DFT results

crystal & symmetry & system & functional & remark & result & observed \\
\hline
Al$_3$Ga$_2$As$_5$ & Cm & -0.8% strain applied along the [100] axis & HSE03 & - & calculated smallest valence-to-conduction band gap at the same k-point 1.965 eV; strain energy per atom 0.610 meV atom⁻¹; σ (uniaxial, tension positive) -1.061 GPa & - \\
cubic zinc telluride & - & +4.5% shear, axes [001] and [110] & GGA-PBEsol & doubtful & static dielectric constant κ 11.6 & unstrained ZnTe (F-43m): static permittivity 10.1 \\
LaNi2SbC & Cmcm & - & MACE-MPA-0 (machine-learned potential) & - & K$_0$ 97 GPa & - \\
PtSr$_3$O$_4$ & I4/mmm & - & SOGGA11 & - & elastic constant C$_{44}$ -10.15 GPa & - \\
PbGe7 & I-42m & - & optPBE-vdW & doubtful: it includes the strain energy of another functional's geometry & formation energy per atom 0.11 eV per atom & - \\
Ag$_4$CuCd & C2/m & - & r²SCAN & - & formation energy per atom 0.03 eV per atom & - \\
PbBiVO5 & P-1 & -0.5% uniaxial strain along [001] & HSE & - & calculated smallest valence-to-conduction band gap at the same k-point 4.033 eV & - \\
KRbO & F$\bar{4}$3m & - & r²SCAN & without LO-TO splitting & top zone-centre optical mode 196 cm-1 & - \\
β-molybdenum digermanide & - & - & DFT-LDA & - & near-Fermi-level density of states (DOS, window half-width ≈ 0.2 eV) 0.234 states/eV per atom; average electron speed at the Fermi level 4.028 10⁵ m/s & - \\
AlGaInAs$_3$ & Cm & - & HSE & - & volume 24.6 Å³ per atom & - \\
VNb$_5$N$_3$ & Cm & - & GGA-PBEsol & - & K$_0$ 275 GPa & - \\
magnesium metasilicate post-perovskite & Cmcm & +1% strain applied along the [010] axis & PET-OMat-S+D3(BJ) (machine-learned potential) & - & strain energy per atom 1.010 meV atom⁻¹; σ (uniaxial, tension positive) 3.905 GPa & - \\
AlCu & Pm$\bar{3}$m & (001)-plane biaxial strain: +0.8% & DFT-LDA & - & calculated E$_g$ 0.00 eV & unstrained AlCu (body-centered orthorhombic): band gap 0 eV (metallic, no gap) \\
strontium titanate & P2$_1$/m & - & HSE06+BSE & - & E$_B$ of the lowest-lying direct exciton 1.849 eV; energy of the first bright exciton 4.322 eV; refractive index at λ = 589 nm from the Bethe–Salpeter equation 1.948 & SrTiO3 (Pm-3m): refractive index 2.409 (single crystal, at 589 nm) \\
AgMnO2 & C2/m & +2% biaxial strain in the (100) plane, other dimensions held & DFT-LDA & not the ground state & magnetization M 0.99 μB/atom & - \\
InAl3AsBi3 & Amm2 & - & HISS+SOC & doubtful: the gap is so narrow that the bands may be crossed or inverted & calculated E$_g$ 0.12 eV & - \\